First-principles data

When unstrained In (I4/mmm) is measured, the plasma energy is 10.9 eV (unrestricted Drude plus two-Lorentz fit). Within DFT (r2SCAN), body-centered tetragonal In (-2% strain applied along the [001] axis) is found to have a DOS near E_F (about ±0.2 eV) of 0.421 states/eV per atom, an average electron speed at the Fermi level of 15.68 10⁵ m/s, a directionally averaged bare plasma frequency of 10.76 eV, a free-carrier plasma energy in the ab plane of 10.65 eV, a Drude plasma energy ħω_p along the c axis of 10.98 eV and a ρ × λ (directional average) of 7.014 10⁻¹⁶ Ω m².

Within OFR2, L12 TiPd3 (Pm-3m) (-1.5% biaxial strain in the (111) plane) (remark: doubtful: the average over energy may be far from the value at the Fermi level itself, and can even change the other way) is found to have a DOS near E_F (about ±0.2 eV) of 0.466 states/eV per atom.

Ti2ZnPb (P4/mmm) (on the lattice of Ti2ZnGa) was studied in DFT (r2SCAN), where its DOS near E_F (about ±0.2 eV) equals 0.569 states/eV per atom and its average electron speed at the Fermi level equals 4.485 10⁵ m/s.

Within optB88-vdW, LaZnSi (I41md) is found to have a DOS near E_F (about ±0.2 eV) of 0.742 states/eV per atom.

Within r²SCAN+rVV10, Y3AlN (Pm-3m, cubic) (+1.6% biaxial (111) strain at constant perpendicular cell length) is found to have a DOS near E_F (about ±0.2 eV) of 0.410 states/eV per atom, an energy difference ΔE with respect to the unstrained lattice of 7.849 meV atom⁻¹ and a ⟨σ_∥⟩ (tension positive) of 3.527 GPa.

Within DFT (PBEsol), Ti4RhPd (P4/mmm, tetragonal) (-3% biaxial (001) strain at constant perpendicular cell length) is found to have a DOS near E_F (about ±0.2 eV) of 0.618 states/eV per atom, an energy difference ΔE with respect to the unstrained lattice of 33.87 meV atom⁻¹ and a ⟨σ_∥⟩ (tension positive) of -12.86 GPa.

Within hybrid DFT (HSE06), In4PNSb2 (Amm2, orthorhombic) is found to have a DOS near E_F (about ±0.2 eV) of 0.182 states/eV per atom, a VRH shear modulus G of 22.42 GPa, a VRH-averaged elastic modulus E of 59.74 GPa, a ν (Hill average) of 0.333, a Vickers hardness (empirical model) of 3.385 GPa and an isotropic aggregate V_P of 3.936 km/s.

Fe8Ga (I4/mmm, tetragonal) was studied in DFT-LDA, where its DOS near E_F (about ±0.2 eV) equals 1.174 states/eV per atom, its spin polarisation near the Fermi level equals -8.64 % and its largest local spin magnetic moment μ_spin equals 2.207 Bohr magnetons.

Within HLE17, Y2Sc6C (Fm-3m, cubic) (lattice parameters set to Y2Sc6O values) is found to have a DOS near E_F (about ±0.2 eV) of 1.783 states/eV per atom.

Within DFT-LDA, WRuIr2 (I-4m2, tetragonal) (lattice parameters set to WRuNi2 values) is found to have a DOS near E_F (about ±0.2 eV) of 0.627 states/eV per atom and an average electron speed at the Fermi level of 5.752 10⁵ m/s.

ordered W0.375Mo0.625 (P-4m2, tetragonal) was studied in HISS (remark: doubtful: the average over energy may be far from the value at the Fermi level itself, and can even change the other way), where its DOS near E_F (about ±0.2 eV) equals 0.319 states/eV per atom.

Within hybrid DFT (HSE06), La2LiCuZn4 (Amm2, orthorhombic) is found to have a DOS near E_F (about ±0.2 eV) of 0.364 states/eV per atom.

Within TM, ordered W0.5Mo0.5Al (Pm, monoclinic) is found to have a DOS near E_F (about ±0.2 eV) of 0.499 states/eV per atom.

antiperovskite Ni3ZnC was studied in DFT (r2SCAN), where its DOS near E_F (about ±0.2 eV) equals 0.912 states/eV per atom.

Within hybrid DFT (HSE06), La3YO (Pm-3m) (at 1.5 GPa) is found to have a DOS near E_F (about ±0.2 eV) of 0.709 states/eV per atom.

Within optB88-vdW, δ-HfN (shear strain of +1.8% between the [110] and [001] directions) is found to have a DOS near E_F (about ±0.2 eV) of 0.305 states/eV per atom, an average electron speed at the Fermi level of 10.75 10⁵ m/s, an energy difference ΔE with respect to the unstrained lattice of 1.353 meV atom⁻¹ and a shear stress σ_s of 2.117 GPa.

fcc Ir (Fm-3m, cubic) was studied in HISS, where its DOS near E_F (about ±0.2 eV) equals 0.642 states/eV per atom and its average electron speed at the Fermi level equals 10.21 10⁵ m/s.

Within r²SCAN+D3(BJ), ordered Hf0.5Ti0.5Se3 (Pm, monoclinic) (lattice parameters set to HfTiS6 values) is found to have a DOS near E_F (about ±0.2 eV) of 0.163 states/eV per atom.

Zr2PdIn (P4/mmm, tetragonal) was studied in N12, where its DOS near E_F (about ±0.2 eV) equals 0.838 states/eV per atom and its average electron speed at the Fermi level equals 3.604 10⁵ m/s.

Within DFT (r2SCAN), GaB2NSb2 (P3m1, trigonal) is found to have a DOS near E_F (about ±0.2 eV) of 0.079 states/eV per atom.

Within DFT (r2SCAN), TaZr2Mo5 (I4/mmm, tetragonal) is found to have a DOS near E_F (about ±0.2 eV) of 0.865 states/eV per atom.

ordered Si0.5Ge0.375Sn0.125 (Cm, monoclinic) was studied in revTPSS, where its DOS near E_F (about ±0.2 eV) equals 0.030 states/eV per atom.

TiPtAl (P63/mmc, hexagonal) (-1.2% strain applied along the [11-20] axis) was studied in r²SCAN+SOC, where its DOS near E_F (about ±0.2 eV) equals 0.623 states/eV per atom.

Within optB88-vdW, Co3Ga2Al (P4/mmm, tetragonal) is found to have a DOS near E_F (about ±0.2 eV) of 0.705 states/eV per atom.